## cubic GeV2O7 (Pa-3)
r2SCAN+rVV10 results
atomic volume: 14.4 Å3/atom

## hexagonal zirconia (P-6), no spin
DFT (r2SCAN) results
density: 6.77 g cm⁻³
cohesive energy per atom: 7.41 eV/atom
expt.: ZrO2 (baddeleyite, P21/c): density 5.7 g/cm³ (specific gravity); ZrO2 (phase not stated): cohesive energy 7.573 eV per atom (heats of formation)

## trigonal Hf2TaC2N (P-3m1)
DFT (r2SCAN) results
magnetic moment: 0.00 μ_B/atom

## monoclinic Li2Ti2VN5 (C2)
DFT (r2SCAN) results
magnetic moment: 0.00 μ_B/atom

## cubic TaCoNiAl (F-43m)
DFT (r2SCAN) results
density: 10.30 g cm⁻³
cohesive energy per atom: 5.67 eV/atom
DOS at EF: 0.396 per eV per atom

## ScOBr (R-3m)
r2SCAN+D4, harmonic results
min ω_opt(Γ) (r2SCAN, < 0 if imaginary): 83 cm-1
max. phonon frequency at q = 0 (r2SCAN, without NAC): 570 cm-1
r2SCAN minimum phonon frequency ω_min over cell-doubling modes (< 0 if imaginary): 15 cm-1
wavenumber of the largest imaginary mode at the r²SCAN level (written as negative, 0 if absent): 0 cm-1
highest r2SCAN phonon frequency: 644 cm-1
mode-averaged phonon frequency ω_avg from the r2SCAN meta-GGA: 276 cm-1

## orthorhombic Ni2SbP (Pmma)
r2SCAN+rVV10 results
calculated electronic band gap: 0.00 eV

## monoclinic Ni2InAlO5 (C2)
r2SCAN+U results
max. atomic moment: 1.71 μB
saturation magnetisation μ_0M_s: 0.00 T
energy of the lowest non-ferromagnetic order relative to the ferromagnetic state: -50 meV per magnetic atom

## orthorhombic BiSc2F3 (Amm2)
r2SCAN+rVV10 results
E_form: -3.04 eV/atom

## cubic FeNi7 (Fm-3m)
DFT (r2SCAN) results
shear modulus: 105 GPa
Young modulus: 271 GPa

## Heusler Co2FeSn
DFT (r2SCAN) results
magnetic moment: 1.50 μ_B/atom
expt.: Co2FeSn (Fm-3m): saturation moment per atom 1.295 μB (film, 5 K, magnetometry)

## MgNi4S5 (P63/mmc)
r2SCAN+rVV10 results
E_form: -0.71 eV/atom

## tetragonal KMn4As3 (P4/mmm)
r2SCAN+rVV10 results
max. atomic moment: 3.93 μB
saturation magnetisation μ_0M_s: 0.00 T
energy of the lowest non-ferromagnetic order relative to the ferromagnetic state: -387.8 meV per magnetic atom

## triclinic Cs4Ag2VPS8 (P-1)
hybrid DFT (HSE06) results
atomic volume: 33.0 Å3/atom

## Cr3Ni3Pd (Cmmm)
DFT (r2SCAN) results
atomic volume: 12.3 Å3/atom

## orthorhombic NpBN (Cmcm)
DFT (r2SCAN) results
magnetic moment: 0.00 μ_B/atom